| formula | space group | system | functional | remark | result | observed |
|---|---|---|---|---|---|---|
| Sn8SSe5Te2 | Pm, no. 6 | - | DFT-LDA | - | hole mass (harmonic mean over directions) 0.250 m_e | - |
| ZrSi2O6 | C222, no. 21 | - | PW91 | - | calculated smallest direct gap 5.405 eV | - |
| AuCu3-type ScIn3 | Pm-3m | +2% biaxial strain in the (001) plane | GGA-PBEsol | - | density of states within about 0.2 eV of the Fermi level 0.492 states/eV per atom; mean Fermi velocity 6.023 10⁵ m/s; energy relative to the unstrained cell 6.348 meV/atom; mean in-plane stress, positive in tension 2.289 GPa | - |
| lithium manganese(III) oxide | P2/c, no. 13 | - | SevenNet-0 (machine-learned potential) | - | volume 9.7 Å³ per atom | LiMnO2 (Pmmn): volume 9.23 Å³/atom (diffraction) |
| Zn2Ga3AlO8 | R-3m | +1.5% biaxial strain in the (0001) plane | PBE0@PBE | - | calculated smallest direct gap 5.197 eV | - |
| CaCu5-type GdCu5 | - | +2% biaxial strain parallel to (0001) | r2SCAN meta-GGA | doubtful | volume 15.0 Å³ per atom | unstrained GdCu5 (P6/mmm): volume 15.02 Å³/atom (diffraction) |
| WMo2Re2S10 | - | 2D sheet, biaxial in-plane strain ε = +3.6% | AM05 | - | ionization potential 4.90 eV | - |
| copper(II) chloride | P4/mmm, no. 123 | - | r2SCAN+D3(BJ) | - | formation energy -0.44 eV per atom | CuCl2 (C2/m): formation enthalpy -52.3 kcal/mol (298 K) |
| WVO4 | I-4m2, no. 119 | initially I-4m2 | PBE+U | - | calculated band gap 0.00 eV | - |
| MnFe4 | Fmmm, no. 69 | - | r2SCAN+rVV10 | - | net magnetic moment 2.03 μB per atom | - |
| cubic perovskite SRO | - | - | HSE06 hybrid DFT | - | largest spin moment on one atom 1.128 μB | SrRuO3 (Pnma): ordered moment 1.4 μB (for Ru, neutron powder diffraction) |
| InGaSe2 | - | sheet, +1.6% uniaxial strain in its plane, at right angles to a shortest lattice vector, other dimensions held | GGA-PBE | doubtful | ionization potential 5.81 eV | - |
| Sb | - | sheet | r2SCAN meta-GGA | - | electron affinity 3.56 eV | - |
| RuCo2NiSi8 | P4/mmm, no. 123 | pressure: 6 GPa | GGA-PBE | - | density of states within about 0.4 eV of the Fermi level 0.342 states/eV per atom | - |
| Co3Pd | P-3m1, no. 164 | under uniaxial strain of +3% in the [0001] direction | PET-OMat-S (machine-learned potential) | - | energy relative to the unstrained cell 8.336 meV/atom; uniaxial stress, positive in tension 7.200 GPa | - |
| Sr3Zr3In2N2 | P-4m2 | -1.2% biaxial strain in the (001) plane | GGA-PBEsol | - | density of states within about 0.2 eV of the Fermi level 0.543 states/eV per atom; energy relative to the unstrained cell 3.416 meV/atom; mean in-plane stress, positive in tension -2.076 GPa | - |